{"compound": "hexagonal PdS (palladium sulfide)", "space_group": "P63/mmc, hexagonal", "system": "(0001)-plane biaxial strain: -1%", "method": "r²SCAN", "cell volume per atom [Å³ per atom]": 16.1, "measured": "unstrained PdS (P42/m): volume 17.08 Å³/atom (diffraction)"}
{"compound": "cubic Rb2LiAsF6", "space_group": "Fm-3m, cubic", "method": "rVV10", "formation energy [eV atom⁻¹]": -2.72}
{"compound": "monoclinic Cu2GeO3", "space_group": "Cc, monoclinic", "method": "r2SCAN0", "theoretical lowest direct band-gap energy E_dir [eV]": 2.522}
{"compound": "Mg2MoInO6", "space_group": "R3", "system": "+1% biaxial strain in the (0001) plane", "method": "SCAN", "theoretical Eg [eV]": 0.00}
{"compound": "Al4B3P7", "space_group": "Imm2", "method": "SCAN", "harmonic mean of the directional hole effective masses [m₀]": 0.326}
{"compound": "tetragonal NbRu2Al", "space_group": "P4/mmm, tetragonal", "method": "PBEsol", "remark": "without LO-TO splitting", "highest optical phonon frequency at Γ [cm-1]": 373}
{"compound": "Pt5Se6Te4", "space_group": "P-3m1", "method": "rVV10", "electronic DOS in a window of about ±0.4 eV centered on the Fermi energy [states/eV per atom]": 0.395, "GH [GPa]": 30.77, "E_VRH [GPa]": 78.27, "elastic modulus C11 [GPa]": 148.9, "elastic modulus C12 [GPa]": 51.66, "elastic modulus C13 [GPa]": 37.89}
{"compound": "tetragonal BaCaMnO4", "space_group": "I4mm, tetragonal", "system": "uniaxial [001] strain of +1.5%, laterally clamped", "method": "r²SCAN", "remark": "doubtful", "harmonic mean of the directional hole effective masses [m₀]": 1.392}
{"compound": "tetragonal Pd2Ga", "space_group": "I4/mcm, tetragonal", "method": "r²SCAN", "electronic DOS in a window of about ±0.2 eV centered on the Fermi energy [states/eV per atom]": 0.367}
{"compound": "orthorhombic ScSiNO2", "space_group": "Imma, orthorhombic", "method": "TM", "CBM effective mass [m₀]": 0.84}
{"compound": "trigonal PbSi5Ge6", "space_group": "P3m1, trigonal", "system": "at 1.5 GPa", "method": "HSE06", "electronic DOS in a window of about ±0.4 eV centered on the Fermi energy [states/eV per atom]": 0.112}
{"compound": "In3Ga4BSb8", "space_group": "P3m1", "system": "+1.2% uniaxial strain along [11-20]", "method": "r²SCAN", "⟨ε⊥⟩ [%]": -0.309}
{"compound": "tetragonal BaZrN2", "space_group": "I-42d, tetragonal", "method": "r²SCAN", "a-axis length [Å]": 6.006, "lattice parameter c [Å]": 8.622, "density ρ [g/cm^3]": 5.480, "mean nearest-neighbor separation [Å]": 2.250}
{"compound": "Cd2HfZrN4", "space_group": "P2/m", "method": "TASK", "remark": "doubtful", "harmonic mean of the directional hole effective masses [m₀]": 0.604}
{"compound": "tetragonal AgCo4", "space_group": "I4/m, tetragonal", "system": "(001)-plane biaxial strain: +3%", "method": "PET-OMat-S (machine-learned potential)", "strain energy Es [meV atom⁻¹]": 7.613, "mean biaxial stress (tension positive) [GPa]": 2.960}
{"compound": "orthorhombic Y2Ni2Si", "space_group": "Immm, orthorhombic", "method": "PBEsol", "cell volume per atom [Å³ per atom]": 17.3}
{"compound": "monoclinic V3HfSSe7", "space_group": "Cm, monoclinic", "method": "PBEsol+DMFT", "long-time d-shell moment in the paramagnet (maximum over sites) [μB]": 0.936, "largest instantaneous d-shell magnetic moment [μB]": 1.980, "quasiparticle mass enhancement": 1.798}
{"compound": "tetragonal Mg3Y4Ag", "space_group": "P4/mmm, tetragonal", "method": "SCAN", "theoretical Eg [eV]": 0.00}
{"compound": "triclinic CaSnCd2O4", "space_group": "P1, triclinic", "method": "PBEsol", "density ρ [g/cm^3]": 5.495, "mean nearest-neighbor separation [Å]": 2.129, "a-axis length [Å]": 5.758, "length of lattice vector b [Å]": 6.672, "lattice parameter c [Å]": 7.606}
{"compound": "rhombohedral CdGa4Bi4Se", "space_group": "R3m, rhombohedral", "system": "at 6 GPa", "method": "PBEsol", "theoretical Eg [eV]": 0.00}
{"compound": "orthorhombic La2Pt3Hg3", "space_group": "Amm2, orthorhombic", "system": "(001)-plane biaxial strain: -1.6%", "method": "r²SCAN", "a-axis length [Å]": 4.499, "length of lattice vector b [Å]": 6.069, "lattice parameter c [Å]": 13.44, "density ρ [g/cm^3]": 13.26, "mean nearest-neighbor separation [Å]": 2.880, "shortest Pt–X distance (X in the first shell) [Å]": 2.797}
{"compound": "rhombohedral ZnSe (zinc selenide)", "space_group": "R3m, rhombohedral", "system": "(0001)-plane biaxial strain: +1%", "method": "PET-OMat-S (machine-learned potential)", "cell volume per atom [Å³ per atom]": 24.0, "measured": "unstrained ZnSe (F-43m): volume 22.76 Å³/atom (diffraction)"}
{"compound": "monoclinic Pb4Sn2S3Se3", "space_group": "Cm, monoclinic", "method": "LDA", "remark": "doubtful: it includes the strain energy of another functional's geometry", "formation energy [eV atom⁻¹]": -0.55}
{"compound": "trigonal Ga3B5N5P3", "space_group": "P3m1, trigonal", "method": "r2SCAN+D3(BJ)", "electronic DOS in a window of about ±0.4 eV centered on the Fermi energy [states/eV per atom]": 0.264}